Computed values

crystal & symmetry & case & theory & remark & result & experimental value \\
\hline
AlB$_2$P$_2$As & Cmc2$_1$ & neutral As-site vacancy (V$_{\mathrm{As}}$), 72-atom simulation cell & DFT (LDA) & - & calculated E$_{LUMO}$ − E$_{HOMO}$ 0.000 eV & - \\
ordered Sn$_{0.375}$Ge$_{0.375}$Si$_{0.25}$ & Pm & In-for-Sn substitution (In$_{\mathrm{Sn}}$) (next to 1 Ge, 1 Si and 2 Sn), sublattice concentration 1/12 & DFT (PBEsol) & - & calculated E$_{LUMO}$ − E$_{HOMO}$ 0.000 eV & - \\
chalcopyrite cadmium tin arsenide & I$\bar{4}$2d & - & DFT (LDA) & doubtful: the k-points may have missed a band edge, or a crossing of bands & calculated E$_{LUMO}$ − E$_{HOMO}$ 0.029 eV & - \\
chalcopyrite cadmium germanium arsenide & I$\bar{4}$2d & Sr-for-Cd substitution (Sr$_{\mathrm{Cd}}$), sublattice concentration 1/8 & DFT (PBEsol) & - & calculated E$_{LUMO}$ − E$_{HOMO}$ 0.000 eV & - \\
ordered Hg$_{0.25}$Zn$_{0.75}$S & Pm & As-for-S substitution (As$_{\mathrm{S}}$) (site 3 of 4), sublattice concentration 1/16 & hybrid DFT (HSE06) & - & calculated E$_{LUMO}$ − E$_{HOMO}$ 0.000 eV & - \\
V$_2$Se$_3$ & - & 2D slab & HISS & doubtful: the k-points may have missed a band edge, or a crossing of bands & calculated E$_{LUMO}$ − E$_{HOMO}$ 0.024 eV & - \\
BN & F-43m & Co substituting for B, 6.25% Co & DD-RSH-CAM & - & calculated E$_{LUMO}$ − E$_{HOMO}$ 0.000 eV; total spin moment m$_s$ of the cell 2 μ_B; highest spin magnetic moment among all atomic sites 2.358 μ_B & - \\
ordered In$_{0.5}$Ga$_{0.5}$As & Pmc2$_1$ & - & DFT (PBEsol) & - & calculated E$_{LUMO}$ − E$_{HOMO}$ 0.000 eV & - \\
ordered GaAs$_{0.5}$Sb$_{0.5}$ & P1 & - & r2SCAN+D3(BJ) & - & calculated E$_{LUMO}$ − E$_{HOMO}$ 0.000 eV & - \\
vanadyl molybdate (VMoO$_5$) & P4/n & - & HISS & - & calculated E$_{LUMO}$ − E$_{HOMO}$ 3.655 eV; highest spin magnetic moment among all atomic sites 0.786 μ_B & ordered moment = 0.41 μB (for V, 2 K, neutron powder diffraction) \\
Sr$_2$CoZnO$_2$Se$_2$ & Cm & neutral Co-site vacancy (V$_{\mathrm{Co}}$), 32-atom simulation cell & hybrid DFT (HSE06) & - & calculated E$_{LUMO}$ − E$_{HOMO}$ 0.000 eV; highest spin magnetic moment among all atomic sites 2.401 μ_B & - \\
MgHg$_2$STe$_2$ & Cm & - & SG4 & - & calculated E$_{LUMO}$ − E$_{HOMO}$ 0.073 eV & - \\
MgAl2O4 spinel & Fd-3m & Pt substituting for Mg, 1 in 8 & hybrid DFT (HSE06) & - & calculated E$_{LUMO}$ − E$_{HOMO}$ 2.022 eV; total spin moment m$_s$ of the cell 2 μ_B; highest spin magnetic moment among all atomic sites 1.423 μ_B & - \\
In$_6$P$_2$AsSb$_3$ & Pmm2 & - & DFT (r2SCAN) & - & calculated E$_{LUMO}$ − E$_{HOMO}$ 0.047 eV & - \\
silicon ditelluride (SiTe$_2$) & C2/c & - & DFT (LDA) & - & calculated E$_{LUMO}$ − E$_{HOMO}$ 0.000 eV & - \\
NaLi2CoF6 & R3 & - & hybrid DFT (HSE06) & - & calculated E$_{LUMO}$ − E$_{HOMO}$ 3.837 eV; highest spin magnetic moment among all atomic sites 3.307 μ_B & - \\